[DFT (PBEsol)] Ti₂Zr₃O₁₀ [R3̄m, No. 166], at 2 GPa: calculated VBM–CBM gap = 1.75 eV
[PBE+D3] rhombohedral perovskite LAO, at 6 GPa: average volume per atom = 10.7 Å³ per atom; vs experimental value: LaAlO3 (R-3c) at ambient pressure: volume 10.85 Å³/atom (diffraction)
[GFN1-xTB (tight binding)] Ga3Al2NAs4 [R3m]: average volume per atom = 20.8 Å³ per atom
[DFT (r2SCAN)] CdVO3 [Cmcm], started as Cmc21: magnetic moment per atom = 0.20 μB/atom; vs experimental value: CdVO3 (Pnma): net moment 0.2 μB/atom (roughly, at 2 K, by SQUID magnetometry, on a polycrystal)
[DFT (r2SCAN)] CdIn₂HfO₆ [P6̄m2, No. 187]: E_form = -2.00 eV per atom
[DFT (PBEsol)] BaSrMn₂O₆ [P4/mmm, No. 123], on the lattice of BaSrTa2O6 (remark: doubtful): spin polarization around the Fermi energy = 53.64 %
[DFT (r2SCAN)] SrNbO3 [Pm-3m], at 20 GPa: unit-cell edge length a = 3.922 Å, density ρ = 6.289 g/cm^3, nearest-neighbor distance averaged over all atoms = 2.124 Å; vs experimental value: SrNbO3 (cubic perovskite, Pm-3m) at ambient pressure: a = 4.02 Å
[rev-vdW-DF2] VFe₂Co [P4/mmm, No. 123], +1.5% uniaxial strain along [100], other dimensions held (remark: doubtful): magnetic moment per atom = 1.07 μB/atom
[SevenNet-l3i5+D3(BJ) (machine-learned potential)] CsNaTa₂O₆ [P4/mmm, No. 123]: average volume per atom = 13.2 Å³ per atom
[TPSS] AlBN₂ [R3m, No. 160], +2% biaxial strain in the (0001) plane, other dimensions held: average electron effective mass = 0.41 mₑ
[DFT (PBE)] Ge₂NCl, 2D form, +2% biaxial strain in its plane: electron affinity = 3.96 eV
[DFT (PBE)] Co3NiTi2 [Amm2]: average DOS within approximately ±0.2 eV of the Fermi level = 1.138 states/eV per atom
[DFT (PBE)] TiNb₂CN₂ [Imm2, No. 44]: average DOS within approximately ±0.2 eV of the Fermi level = 0.347 states/eV per atom
[DFT (PBEsol)] MgCdF4 [Cmmm], +3% biaxial strain in the (010) plane: longest Mg bond length in the first coordination shell = 2.077 Å, strain along the (010) plane normal = -1.212 %
[DFT (PBE)] KIn₂CP [P4mm, No. 99], -0.75% biaxial strain in the (110) plane (remark: doubtful): average DOS within approximately ±0.2 eV of the Fermi level = 0.161 states/eV per atom
[rev-vdW-DF2] NbSi₇C₄Ge₄ [P3m1, No. 156]: density ρ = 4.372 g/cm^3, nearest-neighbor distance averaged over all atoms = 2.127 Å, unit-cell edge length a = 3.035 Å, length of lattice vector c = 29.89 Å, avg. NN distance at the Nb site (10 neighbors) = 2.904 Å
[DFT (r2SCAN)] Na3LiZn2S4 [Imm2]: average volume per atom = 19.6 Å³ per atom
[AM05] hafnium titanate [P4̄2₁m, No. 113]: harmonic average of the effective mass of holes over crystal directions = 2.480 mₑ
[PBEsol+D3] SnGeO₄ [P321, No. 150], at 2 GPa: calculated lowest direct bandgap = 2.334 eV
[DFT (r2SCAN)] YTe₂I₂, 2D form: electron affinity = 4.55 eV
[RPBE] Mo₂Se₂TeS, 2D form: WF = 4.81 eV
[DFT (PBEsol)] Al₄AsSb₃ [I4̄2m, No. 121], +2.4% biaxial strain in the (001) plane (remark: doubtful): one-third of the trace of the high-frequency dielectric tensor = 11.93, mean long-wavelength refractive index = 3.454
[DFT (PBE)] Ta2Nb3N5 [R-3m]: average volume per atom = 10.8 Å³ per atom
[HSE06@PBE] Mg₃CdTe₄ [P4̄3m, No. 215]: calculated VBM–CBM gap = 2.50 eV; vs experimental value: Mg3CdTe4 (alloy, F-43m): band gap 2.8 eV (film)